Experiment gives Zn2PN3 (Cmc21) a band gap of 3.7 eV (powder, diffuse reflectance). Calculations on wurtzite-derived Zn2PN3 (based on the r2SCAN crystal structure) with HISS yield a computed band gap of 5.08 eV.